First-principles data

PBEsol gives SrCo2As2 (I4/mmm, tetragonal) a unit cell dimension a of 3.911 Å, a c-axis lattice parameter of 11.47 Å, a ρ_calc of 6.723 g/cm3, a nearest-neighbor distance averaged over all atoms of 2.488 Å and a shortest interatomic distance of 2.305 Å. When SrCo2As2 (I4/mmm) is measured, a = 3.947, c = 11.773 Å (ThCr2Si2-type body-centred tetragonal, diffraction).
PET-MAD-S 1.6+D3(BJ) (machine-learned potential) predicts that Ga2Al3As5 (I-4m2) has an E_form of -0.5 eV per atom.
PBE gives the (010) face of In2AlPAs2 (Cm, monoclinic) (6.3 Å film) a nearest-neighbor distance averaged over all atoms of 2.481 Å, a film thickness (nucleus to nucleus) of 4.827 Å and a shortest interatomic distance of 2.332 Å.
LDA predicts that a neutral Ge-on-Si antisite in Sn2GeSi (P3m1) (36-atom cell) has a near-Fermi-level density of states (DOS, window half-width ≈ 0.4 eV) of 0.254 states/eV per atom.
PBE gives As-site Ge (GeAs) (next to 1 Al and 3 In) in In3Al4P5As2 (P1, triclinic) (1 in 4) (remark: doubtful) a substitutional energy of 1.3 eV.
vdW-DF predicts that a neutral H interstitial in NbWS3Se (P3m1) (24-atom cell) has a near-Fermi-level density of states (DOS, window half-width ≈ 0.4 eV) of 0.287 states/eV per atom.
AM05 predicts that the (010) face of TiPdSi2 (Pmc2_1, orthorhombic) (14.3 Å film) (remark: doubtful: it includes the strain energy of another functional's geometry) has a surface energy σ of 1.6 J/m2.
PBE gives a 2D sheet of W2Mo2Se6TeS (remark: doubtful: it includes the strain energy of another functional's geometry) a ΔE_mix vs. isostructural 2D WMoSe3Te and 2D WMoSe3S of -2.472 meV/atom.
r2SCAN predicts that a neutral vacancy on the O sublattice (VO) (site 7 of 8) in ZrTi2GeO8 (Pm, monoclinic) (24-atom cell) has a calculated largest energy gap near the Fermi level of 2.536 eV and a calculated HOMO-LUMO energy gap ΔE_HL of 0.993 eV.
PET-OMat-S (machine-learned potential) gives the (10-10) surface of Pt2Al3 (P-3m1) (3.7 Å film) a surface energy σ of 1.8 J/m2.
PBEsol+D3(BJ)-ATM predicts that the (110) surface of chalcopyrite AgInSe2 (I-42d) (8.6 Å film) has an E_vac − E_CBM of 4.5 eV.
PBE predicts that the (11-20) face of Cs2PtCl3I3 (R3m, rhombohedral) (12.1 Å film) has a nearest-neighbor distance averaged over all atoms of 2.760 Å, a film thickness (nucleus to nucleus) of 11.74 Å and a shortest interatomic distance of 2.389 Å.
PBEsol predicts that the (11-20) face of CSi7 (R3m, rhombohedral) (5.5 Å film) has a workfunction of 5.0 eV.
HSE06@PBE predicts that the (11-20) surface of wurtzite ZnSe (P63mc) (8.0 Å film) has a VBM depth below vacuum of 6.5 eV. Experimentally, ZnSe (F-43m) has an ionisation energy of 6.82 eV (vacuum-cleaved surface).
PBE predicts that ScGaAl2O6 (R3, rhombohedral) has a cell volume per atom of 10 Å^3/atom.
r2SCAN predicts that PdSn4 (Ccce, orthorhombic) has a near-Fermi-level density of states (DOS, window half-width ≈ 0.2 eV) of 0.322 states/eV per atom.